Calculated properties

Calculations on RbUSe2 (space group R-3m) with PBE yield a mass per unit volume of 6.33 g/cm3, a signed distance to the hull of all other phases (positive above) of -16 meV atom⁻¹, a cohesive energy of the solid of 4.29 eV per atom and a density of states at the Fermi energy of 1.14 per eV per atom.
With r2SCAN, we obtain for Ba3SiO3 (space group P4/nbm) a heat of formation of -2.50 eV per atom.
Calculations on NiCoO3 (space group R-3) with G₀W₀@HSE06 yield a minimum spin-conserving direct band gap (HSE06+G0W0) of 2.12 eV, an exchange splitting of the conduction band minimum from G0W0 on top of HSE06 of 0.44 eV, an Eg (G0W0/HSE06) of 1.60 eV and a VBM exchange splitting ΔEex (G₀W₀/HSE06) of 0.38 eV.
With PBE, we obtain for cubic Tl2SiF6 (space group Fm-3m) a V/N of 18.2 A^3/atom.
Calculations on ThRhAs (space group P6_3mc) with PBE yield a total magnetic moment per atom of 0.00 Bohr magnetons per atom.
With r2SCAN, we obtain for BiIrTe (space group P213) a V/N of 23.6 A^3/atom.
With r2SCAN, we obtain for Mg12Ni2Pb3 (space group I4/mmm) a total magnetic moment per atom of 0.00 Bohr magnetons per atom.
With r²SCAN+rVV10, we obtain for Rb2CrP2 (space group C2/m) a calculated VBM–CBM gap of 0.29 eV.
With r2SCAN, we obtain for Cu2Be3S4 (space group C2) a calculated smallest direct gap of 1.54 eV.
Calculations on Cs3Au3As2 (space group R-3m) with HSE06 yield a calculated smallest direct gap of 1.92 eV.
With PBE, we obtain for TlNi4S4 (space group Cmmm) a heat of formation of -0.33 eV per atom.
Calculations on rhenium pentachloride (ReCl5) (space group C2/c) with r²SCAN+rVV10 yield a mass per unit volume of 4.21 g/cm3 and a cohesive energy of the solid of 3.26 eV per atom. In experiments on ReCl5 (P21/c), the density is 3.98 g/cm³.
Calculations on α-ferric oxide (space group R-3c) (transition: Néel) with PBE force theorem, Monte Carlo yield a force-theorem Neel temperature of 1480 K. Experimentally, it has a Néel temperature of 950 K (α, to weak ferromagnet).
With r²SCAN+rVV10, we obtain for Rb3Mo2Br9 (space group R3m) a V/N of 30.9 A^3/atom. Measurements on Rb3Mo2Br9 (P63/mmc) find a volume of 31.38 Å³/atom (diffraction).
With r2SCAN, we obtain for Zr4Nb8N3 (space group P4/mmm) a heat of formation of -0.74 eV per atom.
Calculations on MoCoGe (space group F-43m) with r2SCAN yield a V/N of 14.6 A^3/atom.
With r²SCAN+U, we obtain for Mo2ClF5 (space group I4_1md) a V/N of 22.4 A^3/atom.
With r2SCAN, we obtain for MgClF (space group Pmmn) a mass per unit volume of 2.41 g/cm3, a signed distance to the hull of all other phases (positive above) of 107 meV atom⁻¹ and a cohesive energy of the solid of 4.19 eV per atom.
With PBE, we obtain for CsCuCl5 (space group C2/c) a calculated smallest direct gap of 0.85 eV.
Calculations on KAgF3 (space group I4/mcm) (bands: r2scan) with constrained RPA (on r²SCAN's bands without spin) yield a cRPA Hubbard U for the frontier d bands of 5.8 eV, an on-site exchange interaction J of the frontier d bands in the constrained random-phase approximation of 0.31 eV, a U/W for the frontier d manifold in the constrained random-phase approximation of 1.56 and a ratio of the intersite electron-transfer energy cost to the hopping-induced orbital broadening of 1.46.
Calculations on Sr2La2CoN4 (space group I4/mmm) with r2SCAN yield a heat of formation of -1.05 eV per atom.
With PBE, we obtain for cesium oxide (Cs2O) (space group P4_2/nmc) a total magnetic moment per atom of 0.00 Bohr magnetons per atom.
With r²SCAN+U, we obtain for Ba2SrMnTc2O9 (space group R-3m) a total magnetic moment per atom of 0.00 Bohr magnetons per atom.
Calculations on Sr2Au2Bi (space group P4/mbm) with PBE yield a calculated VBM–CBM gap of 0.00 eV.